1. RbIrIO6 (P312): DFT-r2SCAN magnetization M 0.11 μB per atom
2. La12Co5Al intermetallic (#12): DFT-r2SCAN magnetization M 0.00 μB per atom
3. cesium bismuth manganese chloride (CsBiMnCl6) (#149): r2SCAN+U+rVV10 magnetization M 0.56 μB per atom
4. HgPuP2O8 (#12): DFT-r2SCAN magnetization M 0.33 μB per atom
5. chalcomenite (CuSeO3·2H2O): r2SCAN+U magnetization M 0.00 μB per atom
6. Ti5Co (P63/mmc): DFT-r2SCAN magnetization M 0.02 μB per atom
7. scandium molybdenum carbide (Sc3MoC4) (#71): DFT-r2SCAN magnetization M 0.00 μB per atom
8. Zr2NiAl3 intermetallic (#194): DFT-r2SCAN magnetization M 0.28 μB per atom
9. cesium palladium neptunium selenide (Cs2Pd2NpSe4) (#12): r2SCAN+rVV10 magnetization M 0.33 μB per atom
10. FePt12Ga3 (P4/mmm): DFT-r2SCAN magnetization M 0.00 μB per atom
11. sodium cerium indium sulfide (Na4Ce3InS8) (#166): DFT-r2SCAN magnetization M 0.06 μB per atom
12. Hf2Ni3Zn2 (R-3m): DFT-r2SCAN magnetization M 0.07 μB per atom
13. cesium scandium uranium selenide (Cs2Sc2USe6) (#12): r2SCAN+rVV10 magnetization M 0.00 μB per atom
14. rubidium thallium uranium sulfide (RbTl3U2S6) (#12): r2SCAN+rVV10 magnetization M 0.00 μB per atom
15. YbTaO4 (ytterbium orthotantalate) (#13): DFT-r2SCAN magnetization M 0.17 μB per atom; vs experiment: saturation moment per atom = 0.249 μB (M' monoclinic, powder, isothermal magnetization up to 14 T)
16. cesium lead magnesium chloride (CsPbMgCl6) (#149): r2SCAN+rVV10 magnetization M 0.00 μB per atom
17. vanadium molybdenum sulfide (V3MoS6) (#182): DFT-r2SCAN magnetization M 0.00 μB per atom
18. RbV2PS10 (Pc): r2SCAN+rVV10 magnetization M 0.00 μB per atom
19. molybdenum cobalt silicide (MoCoSi) (#62): DFT-r2SCAN magnetization M 0.30 μB per atom
20. chromium carbide (Cr23C6) (#225): DFT-r2SCAN magnetization M 0.06 μB per atom
21. manganese tantalum oxide (Mn6TaO12) (#148): r2SCAN+U magnetization M 1.21 μB per atom
22. zinc manganese ruthenium oxide (ZnMnRuO6) (#102): r2SCAN+U magnetization M 0.00 μB per atom
23. Ti5Rh4Pt (P4/mmm): DFT-r2SCAN magnetization M 0.00 μB per atom
24. BaPuB2O6 (#148): DFT-r2SCAN magnetization M 0.40 μB per atom
25. La4Ag intermetallic (#139): DFT-r2SCAN magnetization M 0.22 μB per atom
26. TiFe2Bi2PbO9 (#35): r2SCAN+U magnetization M 0.00 μB per atom
27. HfCo4Sn6 intermetallic (#121): DFT-r2SCAN magnetization M 0.07 μB per atom
28. rubidium iron iridium oxide (RbFeIrO6) (#5): r2SCAN+U magnetization M 0.22 μB per atom
29. rubidium bismuth neptunium selenide (Rb3BiNp2Se6) (#12): r2SCAN+rVV10 magnetization M 0.67 μB per atom
30. Mn3Pd4Pt intermetallic (#65): DFT-r2SCAN magnetization M 0.51 μB per atom
31. Zr2MnRu intermetallic (#123): DFT-r2SCAN magnetization M 0.00 μB per atom
32. Ba7Ca5 intermetallic (#12): DFT-r2SCAN magnetization M 0.07 μB per atom